Ba2CaPt3O6 (Fmmm) by DFT (r2SCAN) -> formation energy -1.85 eV/atom
Ga8BiAs7 (F-43m) by r2SCAN+rVV10 -> formation energy -0.35 eV/atom
LaNi3Cu2 (P6/mmm) by DFT-PBEsol -> formation energy -0.24 eV/atom [experiment: formation enthalpy = -128.3 kJ/mol (298 K)]
SrMo2O5(SeO3)2 (P-1) by r2SCAN+rVV10 -> formation energy -1.87 eV/atom
Y3Co4 (Immm) by DFT (r2SCAN) -> formation energy -0.10 eV/atom
CaAl2Si2-type BaCd2As2 by DFT (r2SCAN) -> formation energy -0.81 eV/atom
Pt2TiSi (Pnma) by DFT (r2SCAN) -> formation energy -0.92 eV/atom
Sm3WO7 (C2221) by DFT (r2SCAN) -> formation energy -3.32 eV/atom
Nb6NiRh (Pm-3) by DFT (r2SCAN) -> formation energy -0.19 eV/atom
CaCd3O4 (Cmmm) by hybrid DFT (HSE06) -> formation energy -1.54 eV/atom
Ba2B10O17 (P-1) by DFT (r2SCAN) -> formation energy -2.77 eV/atom
La4Au3Ge (Pmm2) by DFT (r2SCAN) -> formation energy -0.89 eV/atom
Ba24Sc23GaO60 (Pm) by DFT (r2SCAN) -> formation energy -3.38 eV/atom
Mg2Ta3WN6 (P63/mcm) by DFT (r2SCAN) -> formation energy -1.15 eV/atom
inverse spinel FeGa2O4 (Imma) by hybrid DFT (HSE06) -> formation energy -1.85 eV/atom
Cd12Zn3GeSe16 (I-43m) by r2SCAN+rVV10 -> formation energy -0.68 eV/atom
Y2ZrO5 (P21/c) by PBE0 -> formation energy -3.66 eV/atom
Ba2AgO2Br2 (I4/mmm) by r2SCAN+rVV10 -> formation energy -2.11 eV/atom
Cu3AsSe4 (I-42m) by DFT (r2SCAN) -> formation energy -0.20 eV/atom [experiment: formation enthalpy = -146.3 kJ/mol (powder, 298 K, EMF)]
Y4Al2O9 (P21/c) by DFT (r2SCAN) -> formation energy -3.70 eV/atom
Hf7As4 (C2/m) by OFR2 -> formation energy -0.90 eV/atom
Ag40ZrSi7O32 (Cm) by r2SCANh -> formation energy -1.01 eV/atom
SnSe (Pnma) by HSE06+D3 -> formation energy -0.51 eV/atom [experiment: formation enthalpy = -86.4 kJ/mol]
Cs3Au (C2/m) by DFT (r2SCAN) -> formation energy -0.18 eV/atom